Calculated properties

crystal; space group; case; functional; atomic volume [A^3/atom]; experiment
AlGa5P2As4; #146; -; DFT-PBE; 23; -
WHfEuKO6; #216; pressure: 1.5 GPa; MACE-MPA-0 (machine-learned potential); 14; -
Hf3ZrSi8; #38; -; DFT (r2SCAN); 16; -
Al2ScInO6; #14; -; DFT-PBEsol; 11; -
SnZnO2; #129; -; rev-vdW-DF2; 17; -
MoTiC; #156; -; SevenNet-l3i5 (machine-learned potential); 13; -
Ge-IV; -; -; WC; 21; Ge (Fd-3m): volume = 22.63 Å³/atom (diffraction)
HfSi5C6; #156; -; DFT-PBE; 11; -